First-principles data

zinc thioaluminate (#156) was studied in r2SCAN, where its formation energy per atom equals -1.08 eV/atom. BaPd4CuPb3 (Cmcm) was studied in r2SCAN, where its formation energy per atom equals -0.36 eV/atom. Within HSE06, Li2Mg5Ni3O10 (#2) is found to have a computed direct band gap of 2.71 eV and a density ρ of 4.41 g/cm^3. Within r2SCAN+rVV10, AcPtSb (#194) is found to have a net spin moment of 0.00 Bohr magnetons per atom. Cs2ThCl6 (#225) (start: r²SCAN) was studied in GW (G₀W₀@r2SCAN), where its computed energy band gap equals 8.03 eV. dicesium lithium hexacyanochromate(III) (#225) was studied in r2SCAN, where its formation energy per atom equals -0.25 eV/atom. Within r2SCAN+rVV10, CsLi2Au3S3 (#51) is found to have a V/N of 22.6 Å³/atom. Within r2SCAN, RbPtF3 (#221) is found to have a V/N of 16.7 Å³/atom. CePd6Bi (#123) was studied in r2SCAN, where its formation energy per atom equals -0.52 eV/atom. NaBeAsO4 (#9) was studied in r2SCAN, where its V/N equals 11.8 Å³/atom. LaMg4Pt2 (#136) was studied in PBE, where its net spin moment equals 0.00 Bohr magnetons per atom. Within r2SCAN+U, NaCo2O4 (#11) is found to have a computed energy band gap of 1.40 eV. Within PBE, MnNiP (#62) is found to have a largest atomic magnetic moment of 2.24 Bohr magnetons, a saturation magnetic polarisation Js of 0.75 T, a modulus of the electron spin polarization P(EF) of 52 % and an energy gain of the FM state over the most stable alternative spin configuration of 30 meV per magnetic atom. Within PBE, HfIrGe (#216) is found to have a net spin moment of 0.00 Bohr magnetons per atom. Within r2SCAN, Cu3Nb4O13 (#2) (remark: the magnetic order is undecided) is found to have a net spin moment of 0.00 Bohr magnetons per atom. Within r2SCAN, KNa2VO4 (#121) is found to have a formation energy per atom of -2.36 eV/atom. Fe3Cr8S16 (#122) was studied in r2SCAN, where its formation energy per atom equals -0.93 eV/atom. Ca3Ni5Ga (#2) was studied in r2SCAN (remark: metallic, and in good metals electrons carry most of the heat), where its Debye average elastic wave velocity (vm) equals 3.07 km/s, its highest acoustic velocity v_max over all propagation directions equals 5.38 km/s, its speed of the slowest acoustic mode in its slowest direction equals 2.42 km/s, its longitudinal acoustic impedance of the polycrystalline aggregate equals 29.5 MRayl and its amorphous limit of the lattice thermal conductivity at 300 K from the Cahill model equals 0.86 W/(m·K). sodium aurate (#12) was studied in r2SCAN, where its r2SCAN high-frequency relative permittivity equals 4.45. SnO (Pmn21) was studied in r2SCAN, where its r2SCAN high-frequency relative permittivity equals 6.33. Li4IrO5 (I4/m) was studied in r2SCAN, where its net spin moment equals 0.00 Bohr magnetons per atom. Within r2SCAN+U, KVO2 (#122) is found to have a largest atomic magnetic moment of 1.48 Bohr magnetons, a saturation magnetic polarisation Js of 0.37 T and an energy gain of the FM state over the most stable alternative spin configuration of 12 meV per magnetic atom. Ni2FeTaO6 (#146) was studied in r2SCAN+rVV10, where its net spin moment equals 0.00 Bohr magnetons per atom. Within r2SCAN+U+rVV10, barium manganese fluoride (#36) is found to have a V/N of 15.6 Å³/atom. Experimentally, it has a volume of 16.13 Å³/atom (296 K, diffraction).